DFT results

mBJ gives LaGeNO2 (#51) a computed minimum direct band gap of 0.557 eV.

HSE06 predicts that FeSi-type RuSi (+0.8% uniaxial strain along [110]) has a computed minimum direct band gap of 0.863 eV, an energy relative to the unstrained structure of 0.868 meV atom⁻¹ and a σ_uniaxial (tensile > 0) of 2.684 GPa. Experiment gives unstrained RuSi (P213) a band gap of 0.26 eV (electrical transport).

r2SCAN+SOC gives ZrRuFeAl (#216) a density of electronic states g(E) within roughly 0.2 eV on either side of the Fermi level of 0.895 states/eV per atom, a largest single-site spin moment (m_max) of 1.121 μB and a magnitude of the largest atomic orbital magnetic moment of 0.056 μB.

HSE06 gives Gd2MoO2 (I4/mmm) a magnetic moment of 3.61 μB per atom.